trigonal AsBiCaMg2 [P3m1, trigonal] | r²SCAN (remark: without LO-TO splitting) | highest phonon wavenumber at q = 0 (without LO–TO splitting): 267 cm^-1
hexagonal B6V2W [P6/mmm, hexagonal] | rev-vdW-DF2 | density of states within about 0.2 eV of the Fermi energy: 0.440 states/eV per atom
orthorhombic CdLa [Cmcm, orthorhombic] | WC | density of states within about 0.2 eV of the Fermi energy: 1.122 states/eV per atom | average electron speed at the Fermi level: 2.998 10⁵ m/s
orthorhombic Ba4C3Ir2NPt2 [Fmmm, orthorhombic] | PBEsol | cell volume per atom: 21.1 A^3/atom
orthorhombic AgCl4K3 [Cmmm, orthorhombic] | r²SCAN | cell volume per atom: 28.2 A^3/atom
triclinic S3Sb2 [P-1, triclinic] | PET-OMat-S+D3(BJ) (machine-learned potential) | E_form: -0.30 eV per atom [measured: S3Sb2 (Pnma): formation enthalpy = -151.7 kJ/mol (298 K, EMF of concentration cells)]
tetragonal ordered Sn0.25Si0.75 [P-4m2, tetragonal], uniaxial strain ∥ [100]: -3% | PET-MAD-S 1.6 (machine-learned potential) | strain energy Es: 7.841 meV per atom | longitudinal stress in uniaxial tension (+) or compression (−): -3.478 GPa
trigonal InN3ScY [P3m1, trigonal] | PET-OMAD-S (machine-learned potential) | B0: 177 GPa
RbKNaP [F-43m] | HSE06 | calculated direct band gap: 1.543 eV | directional harmonic mean hole mass ⟨1/mh*⟩⁻¹: 0.470 mₑ
tetragonal FeMnRu4Zr2 [I4/mmm, tetragonal] | HSE06 | cell volume per atom: 15.3 A^3/atom
orthorhombic AlAs5BGa3 [Imm2, orthorhombic] | r²SCAN | electron effective mass m*: 0.14 mₑ
tetragonal Al2NiPt [P4/mmm, tetragonal] | optB88-vdW | E_form: -0.79 eV per atom
hexagonal Al3CuSi2Zr3 [P-62m, hexagonal] | r²SCAN | E_form: -0.68 eV per atom
A15 Nb3Sn [Pm-3n, cubic] | PBEsol | density of states within about 0.2 eV of the Fermi energy: 1.464 states/eV per atom
Mg3ZnO4 [Cmmm], +2% biaxial strain in the (001) plane | rigid-ion Morse (force field) | strain energy Es: 7.893 meV per atom | ⟨σ∥⟩ (tension positive): 6.537 GPa
rhombohedral H6OsTh [R-3m, rhombohedral], biaxial ε∥ = +3%, (10-10) plane | PBEsol | minimum optical phonon frequency ω_min at the Γ point (imaginary modes negative): 58.03 cm^-1 | average high-frequency dielectric constant: 9.539 | direction-averaged n(0): 3.088
tetragonal ordered Hf0.5Zr0.5O2 [P-4m2, tetragonal], +4.5% shear, axes [001] and [110] | PBEsol (remark: without LO-TO splitting) | highest phonon wavenumber at q = 0 (without LO–TO splitting): 658 cm^-1
tetragonal Nb3Ta2Zr [P4/mmm, tetragonal] | revTPSS | calculated E_gap: 0.00 eV
orthorhombic Mg2PbS4Sn [Pmm2, orthorhombic] | PBEsol (remark: without LO-TO splitting) | highest phonon wavenumber at q = 0 (without LO–TO splitting): 275 cm^-1
ScWN3 [Ama2], on the lattice of YWN3 | r²SCAN | average nearest-neighbor distance ⟨dNN⟩: 1.928 angstrom | avg. NN distance at the Sc site (6 neighbors): 2.291 angstrom
CdTe, at 1 GPa | PET-OMAD-S (machine-learned potential) | cell volume per atom: 33.5 A^3/atom [measured: CdTe (F-43m) at ambient pressure: volume = 34.01 Å³/atom (diffraction)]
wurtzite GaP [P63mc], at 1 GPa | PBEsol+D4 | static εr: 11.9 [measured: GaP (cubic, F-43m) at ambient pressure: static permittivity = 11.1]
trigonal Ag2PbSe2 [P-3m1, trigonal] | PET-MAD-S 1.6 (machine-learned potential) | B0: 52 GPa
Sc2Y [I4/mmm] | PBEsol | cell volume per atom: 25.9 A^3/atom
monoclinic LaS4Tl2Y [P2/m, monoclinic], (001) plane strained biaxially by +2.4%, remaining dimensions unchanged | MS1 | calculated E_gap: 2.02 eV
NaLi2BiI6 [R3] | AM05 (remark: doubtful) | electron effective mass m*: 0.88 mₑ
tetragonal Ba2Cl2MgTe2 [I4/mmm, tetragonal] | r²SCAN | calculated direct band gap: 2.368 eV
trirutile O6Ta2Zn | TASK (remark: doubtful) | electron effective mass m*: 2.52 mₑ
tetragonal BeLiO4V [I-4, tetragonal], (100) plane strained biaxially by +2.25%, remaining dimensions unchanged | PBEsol | static εr: 8.2
cubic Au2GaMn [Fm-3m, cubic] | r²SCAN | minimum optical phonon frequency ω_min at the Γ point (imaginary modes negative): 75.04 cm^-1
rhombohedral Ca2NiPt3 [R-3m, rhombohedral] | PBEsol | E_form: -0.80 eV per atom
tetragonal N2NbTi [I4_1/amd, tetragonal] | WC | density of states within about 0.2 eV of the Fermi energy: 0.455 states/eV per atom